DFT results

Calculations on YTlBr4 (Cmmm) (+1.5% uniaxial strain along [001]) with HSE06@PBE yield a calculated smallest direct gap of 4.006 eV. With HSE06+D3(BJ), we obtain for Y2TaPO8 (Cm) (on the lattice of Ce2TaPO8) a calculated smallest direct gap of 4.936 eV. With AM05, we obtain for silicon carbide (P63mc, #186) ((0001) plane strained biaxially by -1%) a calculated smallest direct gap of 2.958 eV. Experiment gives unstrained SiC (cubic, F-43m) a smallest direct gap of 6.0 eV (300 K). Calculations on InGaAl2N4 (P-42m) with DFT-HSE06 yield a calculated smallest direct gap of 3.063 eV. Calculations on orthorhombic iron(II) disulfide ((001) plane strained biaxially by -1.5%) with WC yield a calculated smallest direct gap of 1.281 eV. With DFT-PBEsol, we obtain for indium gallium aluminum sulfide (In2GaAlS6) (R3, #146) a calculated smallest direct gap of 1.060 eV. With HSE06@PBE, we obtain for a two-dimensional (2D) nanosheet of BiSb3Se3Te3 (uniaxial strain of +1% in the sheet plane, transverse to the shortest primitive vector) a calculated smallest direct gap of 1.482 eV. With DFT-HSE06, we obtain for cubic perovskite STO (under an applied pressure of 5 GPa) a calculated smallest direct gap of 3.790 eV. Experimentally, SrTiO3 (cubic perovskite, Pm-3m) at ambient pressure has a smallest direct gap of 3.77 eV (single crystal, 300 K, spectroscopic ellipsometry). With DFT-PBEsol, we obtain for indium scandium zinc oxide (InScZnO4) (R3m, #160) (+2% [11-20] uniaxial strain) a calculated smallest direct gap of 1.770 eV. With DFT-HSE06, we obtain for HgMgSeTe (R3m, #160) a calculated smallest direct gap of 1.034 eV. Calculations on titanium orthosilicate (Cmmm, #65) with r2SCAN0 yield a calculated smallest direct gap of 3.747 eV. Calculations on CaMg2Bi2 intermetallic (P-3m1, #164) ((0001) plane strained biaxially by +1%) with HSE06@PBE yield a calculated smallest direct gap of 1.022 eV. Calculations on magnesium oxide ((111) plane strained biaxially by +1.2%) with GW (G0W0 from PBE) yield a calculated smallest direct gap of 6.578 eV. As measured, unstrained MgO (Fm-3m) has a band gap of 7.8 eV (direct). With DFT-PBEsol, we obtain for cadmium telluride a calculated smallest direct gap of 0.646 eV. As measured, it has a band gap of 1.45 eV (298 K). Calculations on α-LiAlO2 (R-3m) with SCAN yield a calculated smallest direct gap of 7.847 eV. With HSE06@PBE, we obtain for ordered GaP0.5Sb0.5 (P-4m2, #115) (P-4m2 ordering, 17% unlike pairs) a calculated smallest direct gap of 0.750 eV. With HSE06@PBE, we obtain for GeHfO2S (P4/mmm, #123) a calculated smallest direct gap of 1.829 eV. Calculations on ordered Cd0.5Hg0.5Se (P3m1, #156) (+1% biaxial strain in (0001), no Poisson relaxation) with r2SCAN+D4 (remark: doubtful: the gap is so narrow that the bands may be crossed or inverted) yield a calculated smallest direct gap of 0.062 eV. Calculations on ilmenite-type lithium tantalate (R-3, #148) with DFT-PBE yield a calculated smallest direct gap of 4.559 eV. When LiTaO3 (R3c) is measured, the smallest direct gap is 4.9 eV (298 K). With PBE0, we obtain for lanthanum lutetium oxide (P3m1, #156) a calculated smallest direct gap of 6.786 eV. In experiments on LaLuO3 (Pnma), the optical gap is 5.6 eV (at an unstated temperature, on a single crystal). With DFT-PBE, we obtain for NaSbTe2 (R-3m, #166) a calculated smallest direct gap of 1.085 eV. Measurements on NaSbTe2 (alloy, Fm-3m) find a band gap of 0.47 eV. With HSEsol, we obtain for a sheet of Sn2SeS a calculated smallest direct gap of 1.536 eV. With DFT-PBE, we obtain for titanium carbide (P3m1, #156) (under an applied pressure of 4.5 GPa) (remark: doubtful: the gap is so narrow that the bands may be crossed or inverted) a calculated smallest direct gap of 0.420 eV. With DFT-r2SCAN, we obtain for TiSiC2 (P63mc) (at 12 GPa) a calculated smallest direct gap of 1.237 eV.